crystal, symmetry, theory, mean atomic volume [Å^3/atom], experiment
ZnSiSb2, No. 156, PBEsol, 27.3, -
BN, No. 187, r²SCAN+rVV10, 8.7, BN (F-43m): volume = 5.91 Å³/atom (diffraction)